formula  space group  case  theory  remark  result  measured
K2NiF4-type barium orthostannate  -  +2% uniaxial strain parallel to [110]  hybrid DFT (HSE06)  -  cell volume per atom 16.5 Å3/atom  unstrained Ba2SnO4 (I4/mmm): volume = 16.17 Å³/atom (diffraction)
B2 TiAu  Pm-3m  -  DFT (LDA)  doubtful; without LO-TO splitting  maximum zone-center phonon frequency (no LO-TO splitting) 149 cm-1  -
ScZr2Rh4Zn  R-3m  -  PET-MAD-S 1.6 (machine-learned potential)  without LO-TO splitting  maximum zone-center phonon frequency (no LO-TO splitting) 263 cm-1  -
ordered Hf0.5Zr0.5Pt6In  I4/mmm  +4.5% isotropic strain within the (110) plane  DFT (r2SCAN)  -  unit-cell parameter a 5.671 Å; lattice parameter c 16.72 Å; crystallographic density Dx 17.63 g/cm³; mean distance to the closest neighbouring atom 2.798 Å; d_min(In–first shell) 2.836 Å; longest In bond length in the first coordination shell 3.006 Å  -
Zr2Hf2S7Se  Cm  at 4 GPa  DFT (r2SCAN)  -  cell volume per atom 22.1 Å3/atom  -
Cs3AlF6 (tricesium hexafluoroaluminate)  I4/mmm  -  DFT (r2SCAN)  -  electron effective mass 0.47 m_0  -
Cu2GeS3 (copper germanium sulfide)  Cm  Imm2 site ordering  DFT-PBEsol  doubtful: it relaxed to a cell whose proportions differ from the given one's by over 8%  electronic density of states near the Fermi level (within about 0.4 eV) 0.137 states/eV per atom  -
BeCd5S4Te2  P3m1  -  hybrid DFT (HSE06)  -  cell volume per atom 26.5 Å3/atom  -
Ag2CuSbSe4  Amm2  -  DFT-PBEsol  -  crystallographic density Dx 6.416 g/cm³; mean distance to the closest neighbouring atom 2.476 Å  -
AgPdSn  F-43m  at the lattice parameters of AgAuSn  PET-OMat-S (machine-learned potential)  -  bulk modulus B0 57 GPa  -
Ti3PbO  Cmcm  at the lattice parameters of Zr3PbO  AM05  -  electronic density of states near the Fermi level (within about 0.2 eV) 1.123 states/eV per atom  -
Ge5SnS5Se  P3m1  P = 1.5 GPa  DFT-PBEsol  -  unit-cell parameter a 3.799 Å; lattice parameter c 18.95 Å; crystallographic density Dx 5.055 g/cm³; mean distance to the closest neighbouring atom 2.625 Å; d_min(S–first shell) 2.583 Å; longest S bond length in the first coordination shell 2.750 Å  -
AgCu7  Fm-3m  -  MACE-MPA-0 (machine-learned potential)  -  VRH shear modulus G 44.99 GPa; Young's modulus (Voigt–Reuss–Hill average) 120.5 GPa; elastic tensor component C11 154.2 GPa; elastic tensor component C12 109.7 GPa; elastic tensor component C44 71.91 GPa; isotropic Poisson ratio (VRH) 0.339  -
Pb3ZnSe4  R-3m  -  PET-OMAD-S (machine-learned potential)  -  E_f -0.48 eV/atom  -
CoCu2  P21/m  -  BEEF-vdW  not the ground state  electronic density of states near the Fermi level (within about 0.4 eV) 1.256 states/eV per atom; largest local magnetic moment (spin contribution) 1.075 Bohr magnetons  -
CsS3Br  R3m  -  hybrid DFT (HSE06)  -  calculated lowest direct band-gap energy E_dir 2.630 eV  -